DFT results

## lithium trihydrogen selenite [Pc, #7]
SCAN results
lattice constant a: 5.433 Å
lattice constant b: 7.886 Å
lattice constant c: 7.090 Å
cell angle β: 122.70 degrees

## praseodymium scandium oxide [Pnma, #62]
r2SCANh results
lattice constant a: 5.803 Å
lattice constant b: 8.040 Å
lattice constant c: 5.609 Å
measured: a = 5.78, b = 8.024, c = 5.607 Å (orthorhombic perovskite, Pnma setting, powder X-ray diffraction, on the paper's own axes)

## yttrium vanadate [I41/amd, #141]
PBE+U results
highest phonon at Γ with LO-TO splitting: 928 cm⁻¹

## L12 Ni3Fe [Pm-3m, #221]
optB86b-vdW results
net moment: 1.19 μB per atom
measured: saturation moment per atom = 1.183 μB (magnetic induction)

## CsCl-type thallium monobromide
r2SCAN+D4 results
computed least direct gap: 2.32 eV
measured: smallest direct gap = 3.02 eV (CsCl structure, 4.2 K, X6+ to X6-)

## Sr2V3O18Se5 [Pnma, #62]
PBE results
volume: 15.3 Å³ per atom
measured: volume = 14.57 Å³/atom (293 K, diffraction)

## gadolinium orthovanadate [I41/amd, #141]
r2SCAN+D3 results
remark: in its own antiferromagnetic order
net moment: 0.00 μB per atom

## Ba2B6O13H4 [P21, #4]
r2SCAN results
computed least direct gap: 6.00 eV

## rutile TiO2 [P42/mnm], on the r2SCAN structure
PBEsol results
remark: on the structure from r²SCAN, of the electrons alone, at long wavelengths
refractive index: 2.81
birefringence: 0.255
measured: refractive index = 2.71 (rutile, average), size of the birefringence = 0.287 (rutile, at 589 nm)

## rock-salt PbTe [Fm-3m]
LAK results
remark: negative for an imaginary frequency, so the structure is unstable in this method; without LO-TO splitting
top optical phonon: -56 cm⁻¹
measured: highest zone-centre phonon = 25.81 cm⁻¹ (rocksalt, single crystal, 100 K, inelastic neutron scattering)

## thiospinel V2CuS4
RPBE results
spin moment of Cu: 0.11 μB
spin moment of V: 1.45 μB

## B1 sodium bromide
PBEsol, Reuss's bound at 300 K, on the crystal relaxed again in that results
bulk modulus: 18 GPa
measured: bulk modulus = 22.6 GPa (4.2 K)